| formula | space group | system | experiment | theory | result |
|---|---|---|---|---|---|
| CaMgTl2BrCl5 | P1 | - | - | DFT-PBEsol | cell parameter a 7.028 Å; cell length b 7.032 Å; unit-cell edge length c 7.306 Å; density 4.555 g/cm3; mean nearest-neighbor separation 2.667 Å; minimum distance from Ca to its nearest neighbors 2.674 Å |
| Cu5Si | P-62m | - | Cu5Si (cubic, P4332): density = 7.9 g/cm³ | DFT-PBEsol | cell parameter a 4.384 Å; unit-cell edge length c 4.117 Å; density 8.379 g/cm3; mean nearest-neighbor separation 2.506 Å |
| LiTl | Pm-3m | - | a = 3.424 Å (CsCl type) | DFT-PBEsol | cell parameter a 3.418 Å; density 8.786 g/cm3; mean nearest-neighbor separation 2.960 Å |
| MgZnO2 | P-6m2 | at 4.5 GPa | - | DFT-PBEsol | cell parameter a 3.442 Å; unit-cell edge length c 4.238 Å; density 4.647 g/cm3; mean nearest-neighbor separation 1.987 Å; minimum distance from O to its nearest neighbors 1.987 Å; maximum first-shell O–neighbour separation r_max 2.119 Å |
| Mg3Zn2O5 | C2/m | +1.5% biaxial strain in the (010) plane | - | DFT-HSE06 | cell parameter a 10.08 Å; cell length b 2.970 Å; unit-cell edge length c 7.435 Å; density 4.867 g/cm3; mean nearest-neighbor separation 2.119 Å; minimum distance from Mg to its nearest neighbors 2.111 Å |
| CaGe4O9 | C2 | +1% biaxial strain in the (010) plane | unstrained CaGe4O9 (hexagonal): density = 4.61 g/cm³ | DFT-r2SCAN | cell parameter a 7.280 Å; cell length b 11.02 Å; unit-cell edge length c 4.762 Å; density 4.597 g/cm3; mean nearest-neighbor separation 1.806 Å; minimum distance from Ca to its nearest neighbors 2.377 Å |
| Ba2SrCa | F-43m | - | - | DFT-r2SCAN | cell parameter a 9.651 Å; density 2.974 g/cm3; mean nearest-neighbor separation 4.179 Å |
| double perovskite NaLa2TaO6 | - | -0.8% biaxial strain in the (010) plane | - | DFT-r2SCAN | cell parameter a 5.646 Å; cell length b 6.019 Å; unit-cell edge length c 9.804 Å; density 6.973 g/cm3; mean nearest-neighbor separation 2.097 Å; minimum distance from Na to its nearest neighbors 2.311 Å |
| MgHg2S3 | Cc | - | - | DFT-HSE06 | cell parameter a 7.137 Å; cell length b 12.36 Å; unit-cell edge length c 7.160 Å; density 5.825 g/cm3; mean nearest-neighbor separation 2.489 Å; β angle of the conventional unit cell 109.6 ° |
| HgZn2SSe2 | Imm2 | - | - | DFT-HSE06 | cell parameter a 4.050 Å; cell length b 4.079 Å; unit-cell edge length c 17.43 Å; density 6.014 g/cm3; mean nearest-neighbor separation 2.456 Å; average distance from S to its 4 nearest neighbors 2.471 Å |
| V2Pt3Zn | P4/mmm | -1.5% uniaxial strain along [001] | - | DFT-r2SCAN | cell parameter a 2.741 Å; unit-cell edge length c 11.17 Å; density 14.90 g/cm3; mean nearest-neighbor separation 2.672 Å; minimum distance from Pt to its nearest neighbors 2.657 Å; maximum first-shell Pt–neighbour separation r_max 2.741 Å |
| CaMnBr5Cl | P1 | - | - | r2SCAN+rVV10 | cell parameter a 6.335 Å; cell length b 6.708 Å; unit-cell edge length c 6.761 Å; density 3.781 g/cm3; mean nearest-neighbor separation 2.446 Å |
| In2Ga4PAs5 | Pmm2 | - | - | DFT-HSE06 | cell parameter a 4.087 Å; cell length b 12.26 Å; unit-cell edge length c 5.802 Å; density 5.223 g/cm3; mean nearest-neighbor separation 2.458 Å; minimum distance from Ga to its nearest neighbors 2.376 Å |
| MgHgO2 | R-3m | - | - | DFT-HSE06 | cell parameter a 3.217 Å; unit-cell edge length c 18.07 Å; density 7.904 g/cm3; minimum distance from Mg to its nearest neighbors 2.124 Å; maximum first-shell Mg–neighbour separation r_max 2.124 Å |
| V2MoSi | Ama2 | - | - | DFT-r2SCAN | cell parameter a 4.725 Å; cell length b 6.720 Å; unit-cell edge length c 6.726 Å; density 7.026 g/cm3; mean nearest-neighbor separation 2.429 Å |
| InGa2Al3As6 | P3m1 | +4.5% biaxial strain in the (0001) plane | - | DFT-HSE06 | cell parameter a 4.239 Å; unit-cell edge length c 19.71 Å; density 4.248 g/cm3; mean nearest-neighbor separation 2.496 Å; minimum distance from Ga to its nearest neighbors 2.483 Å; maximum first-shell Ga–neighbour separation r_max 2.564 Å |
| Zr2Ti2GeSi | P4mm | - | - | DFT-r2SCAN | cell parameter a 3.812 Å; unit-cell edge length c 7.378 Å; density 5.867 g/cm3; mean nearest-neighbor separation 2.720 Å |
| Ag2ZnPbTe4 | I-42m | at 3 GPa | - | DFT-r2SCAN | cell parameter a 6.244 Å; unit-cell edge length c 12.74 Å; density 6.680 g/cm3; mean nearest-neighbor separation 2.665 Å |
| Li3Sc3Ag3Al2Ga | Imm2 | - | - | DFT-r2SCAN | cell parameter a 4.554 Å; cell length b 13.67 Å; unit-cell edge length c 6.443 Å; density 4.994 g/cm3; mean nearest-neighbor separation 2.770 Å; minimum distance from Ga to its nearest neighbors 2.766 Å |
| Sc3InAlN5 | Imm2 | - | - | DFT-r2SCAN | cell parameter a 3.145 Å; cell length b 4.493 Å; unit-cell edge length c 15.66 Å; density 5.204 g/cm3; mean nearest-neighbor separation 2.170 Å |
| Ta4CN | C2/m | - | - | DFT-r2SCAN | cell parameter a 11.16 Å; cell length b 3.100 Å; unit-cell edge length c 5.369 Å; density 15.29 g/cm3; mean nearest-neighbor separation 2.176 Å; β angle of the conventional unit cell 118.7 ° |
| InSb-IV | Cmcm | +1.2% uniaxial strain along [001] | unstrained InSb (cubic, F-43m): density = 5.775 g/cm³ (300 K) | DFT-PBEsol | cell parameter a 6.017 Å; cell length b 6.213 Å; unit-cell edge length c 17.49 Å; density 7.212 g/cm3; mean nearest-neighbor separation 2.987 Å; minimum distance from In to its nearest neighbors 3.009 Å |
| RuCu2 | Cmcm | - | - | DFT-r2SCAN | cell parameter a 7.971 Å; cell length b 4.432 Å; unit-cell edge length c 4.215 Å; density 10.18 g/cm3; mean nearest-neighbor separation 2.477 Å |
| Tl2Ga2S3Te | P3m1 | at 1 GPa | - | rVV10 | cell parameter a 3.965 Å; unit-cell edge length c 16.00 Å; density 5.886 g/cm3; mean nearest-neighbor separation 2.595 Å |
| BaSb2O6 | P4/mmm | -2% biaxial strain in the (001) plane | - | DFT-r2SCAN | cell parameter a 3.869 Å; unit-cell edge length c 8.197 Å; density 6.455 g/cm3; mean nearest-neighbor separation 2.046 Å; minimum distance from Sb to its nearest neighbors 1.891 Å; maximum first-shell Sb–neighbour separation r_max 2.207 Å |
| SnSi3 | Pmmn | -2.25% biaxial strain in the (010) plane | - | DFT-HSE06 | cell parameter a 3.940 Å; cell length b 8.180 Å; unit-cell edge length c 5.606 Å; density 3.731 g/cm3; mean nearest-neighbor separation 2.384 Å; minimum distance from Sn to its nearest neighbors 2.525 Å |
| Zr3S5Te | P3m1 | at 6 GPa | - | r2SCAN+D3(BJ) | cell parameter a 3.616 Å; unit-cell edge length c 16.89 Å; density 4.874 g/cm3; mean nearest-neighbor separation 2.564 Å; minimum distance from S to its nearest neighbors 2.498 Å; maximum first-shell S–neighbour separation r_max 2.546 Å |
| Li3Ti3Ir3SnSi2 | Imm2 | +1.5% biaxial strain in the (100) plane | - | DFT-HSE06 | cell parameter a 4.222 Å; cell length b 12.99 Å; unit-cell edge length c 6.157 Å; density 9.007 g/cm3; mean nearest-neighbor separation 2.558 Å; minimum distance from Si to its nearest neighbors 2.579 Å |
| ferruccite (NaBF4) | Cmcm | at 1.5 GPa | NaBF4 (Cmcm): a = 6.837, b = 6.262, c = 6.792 Å (diffraction, on the paper's own axes); NaBF4 (orthorhombic, Cmcm) at ambient pressure: density = 2.47 g/cm³ | DFT-HSE06 | cell parameter a 6.755 Å; cell length b 6.118 Å; unit-cell edge length c 6.760 Å; density 2.610 g/cm3; mean nearest-neighbor separation 1.543 Å; minimum distance from F to its nearest neighbors 1.394 Å |
| coloradoite (HgTe) | - | +2% uniaxial strain along [111] | unstrained HgTe (F-43m): a = 6.46 Å; unstrained HgTe (zincblende, F-43m): density = 8.08 g/cm³ | DFT-r2SCAN | cell parameter a 6.593 Å; density 7.608 g/cm3; mean nearest-neighbor separation 2.853 Å; minimum distance from Hg to its nearest neighbors 2.853 Å; maximum first-shell Hg–neighbour separation r_max 2.863 Å; strain averaged over the two transverse directions -0.560 % |
| Cu2CdSnSTe3 | Cm | at 2 GPa | - | DFT-r2SCAN | cell parameter a 8.493 Å; cell length b 8.517 Å; unit-cell edge length c 7.257 Å; density 5.984 g/cm3; mean nearest-neighbor separation 2.441 Å; minimum distance from Cu to its nearest neighbors 2.262 Å |
| CdBe3S3Se | Pmm2 | - | - | DFT-HSE06 | cell parameter a 3.612 Å; cell length b 3.612 Å; unit-cell edge length c 10.66 Å; density 3.757 g/cm3; mean nearest-neighbor separation 2.193 Å; minimum distance from Cd to its nearest neighbors 2.502 Å |